DFT results

compound; space group; case; functional; remark; result; experiment
TaW₅; Cmmm; -; DFT-r2SCAN; -; bulk modulus B 300 GPa; -
BaAg2SiTe4; I-42m; -; DFT-HSE06; -; theoretical band gap Eg 0.8 eV; -
TiRhPt₆BeSi(100); Imm2; -; DFT-r2SCAN; -; γ_surf 2.2 J m-2; -
cerium(IV) orthosilicate (CeSiO₄); I4₁/amd; -; DFT-HSE06; -; heat of formation -3.2 eV per atom; formation enthalpy = -1972 kJ/mol (powder, 298 K, oxide melt solution calorimetry)
LiDy₂Rh(111); Fm3̄m; -; DFT-PBEsol; -; γ_surf 1.1 J m-2; -
gadolinium nickelate (GdNiO₃); Pnma; -; r²SCAN+U; the magnetic order is undecided; "maximum local moment m_max 6.86 μB; Js 1.72 T; energy advantage of parallel spin alignment over the best alternative arrangement 1 meV per magnetic atom"; saturation moment per atom = 1.5 μB (powder, in a saturating field, 2 K, magnetization to 14 T)
Mn₆Sb₂S₉; P3̄1m; -; PBEsol, on the structure from r²SCAN+rVV10; -; electronic dielectric constant calculated with PBEsol 17.46; -
ZnIn2Te4; I-4; -; r²SCAN+rVV10; -; average volume per atom 33 Å³ per atom; -
Cu₂WO₄; P1̄; -; DFT-HSE06; -; theoretical smallest valence-to-conduction band separation at the same k-point 2.35 eV; Cu2WO4 (P1): band gap = 1.97 eV (powder, diffuse reflectance)
InAl₃Sb₄; P4̄3m; -; r²SCAN+rVV10; -; "modulus of elasticity in shear 29 GPa; Young's modulus 74 GPa"; -
Na₂BaCaTa₄O₁₂; Immm; -; phonons alone in r²SCAN, at 300 K; -; electron λ_mfp (300 K, r2SCAN) 11.9 nm; -
ZnAu₂O₂; P4₁2₁2; -; DFT-r2SCAN; -; "ρ_calc 11.28 g/cm^3; cohesive energy of the solid 3.37 eV per atom; N(EF) 0.016 per eV per atom"; -
caesium ferrate (Cs₂FeO₄); Pnma; -; r²SCANh; -; theoretical band gap Eg 3.1 eV; -
Ti3SnO8; Immm; -; DFT-r2SCAN; -; ε∞ (r2SCAN) 6.09; -
TlPdTe; Pnma; -; DFT-r2SCAN; -; "ρ_calc 9.65 g/cm^3; ΔE vs. competing phases 82 meV atom⁻¹; cohesive energy of the solid 3.11 eV per atom; N(EF) 0.56 per eV per atom"; -
orthorhombic polyethylene (polymethylene); -; -; HSE06+D3; -; magnetic moment per atom 0.0 Bohr magnetons per atom; -
zircon-type ZrSiO₄; -; -; r²SCAN, Reuss's bound at 300 K; -; bulk modulus (Reuss bound) at 300 K calculated with r²SCAN 216.5 GPa; bulk modulus = 229.3 GPa (single crystal, 295 K, Voigt-Reuss-Hill average of measured adiabatic elastic constants)
NbIn₄S₂; P3̄m1; -; r²SCAN+rVV10; -; "modulus of elasticity in shear 14 GPa; Young's modulus 38 GPa"; -
SbNOF₆; P1̄; without spin polarization; r²SCAN+rVV10; -; theoretical band gap Eg 3.4 eV; -
Be5NiTe6; P42/mmc; -; DFT-r2SCAN; -; "ρ_calc 5.29 g/cm^3; ΔE vs. competing phases 62 meV atom⁻¹; cohesive energy of the solid 3.47 eV per atom"; -
K2NaAgAl4S8; P212121; (102) surface; r²SCAN+rVV10; -; γ_surf 0.7 J m-2; -
InGa₅N₆; Pmn2₁; -; DFT-HSE06; -; average volume per atom 12 Å³ per atom; -
ScZr₃Ru₄; Im3̄m; -; DFT-r2SCAN; -; magnetic moment per atom 0.0 Bohr magnetons per atom; -
Cs₂RbBiTe₃; P2₁3; -; Boltzmann equation in r²SCAN+rVV10; -; "ratio of coherence conductivity κc to total lattice thermal conductivity κL at 300 K (BTE with the r2SCAN functional) 43.00 %; κL,max/κL,min at 300 K (r2SCAN, BTE) 1.00; worst-direction phonon thermal conductivity kph at 300 K (Boltzmann transport, r2SCAN) 0.22 W/mK; average phonon broadening relative to mode frequency at 300 K from the BTE with the r2SCAN functional 5.00 %; r²SCAN+rVV10 κl,avg at T = 300 K 0.22 W/mK"; -
erbium trichloride (ErCl₃); C2/m; -; DFT-r2SCAN; -; heat of formation -2.6 eV per atom; ErCl3 (γ): formation enthalpy = -231.8 kcal/mol (298 K)
ZrSn₂O₆; Cmmm; -; DFT-HSE06; -; theoretical smallest valence-to-conduction band separation at the same k-point 3.32 eV; -
Mg4HfN4; Cmcm; -; DFT-r2SCAN; -; theoretical band gap Eg 2.3 eV; -
RuAsSe; Pc; -; r²SCAN+rVV10; -; theoretical band gap Eg 1.0 eV; -
Sr₇Pb₂Be₆Ti₈O₃₁; P2; -; DFT-r2SCAN; -; bulk modulus B 154 GPa; -
Li₃Ti₄NbO₁₂; R3; -; DFT-r2SCAN; -; magnetic moment per atom 0.0 Bohr magnetons per atom; -
Ta₃V₃C; Fd3̄m; -; DFT-PBEsol; -; "ρ_calc 12.03 g/cm^3; ΔE vs. competing phases 22 meV atom⁻¹; N(EF) 0.89 per eV per atom"; -
PtCuBe₂; Fm3̄m; -; r²SCAN+rVV10; -; magnetic moment per atom 0.0 Bohr magnetons per atom; -